Calculated properties

crystal; space group; system; functional; result; experiment
tetragonal CdTi; P4/nmm; -; r2SCAN; resistivity times mean free path, ρλ (along c) 21.20 10⁻¹⁶ Ω m²; -
rock-salt SrTe; Fm-3m; -; HSE06@PBE; calculated band gap 2.39 eV; smallest direct gap 3.6 eV (optical spectroscopy)
C15 Au2Bi; -; -; SevenNet-0 (machine-learned potential); volume 22.2 Å³/atom; volume 20.87 Å³/atom (diffraction)
tetragonal BeS2Zn; P-4m2; -2.4% [001] uniaxial strain; PBEsol; "lattice constant a 3.616 Å; lattice constant c 5.027 Å; density 3.499 g/cm³; mean distance to the nearest neighbour 2.164 Å; shortest distance from Zn to its first shell of neighbours 2.287 Å; longest distance from Zn to its first shell of neighbours 2.287 Å"; -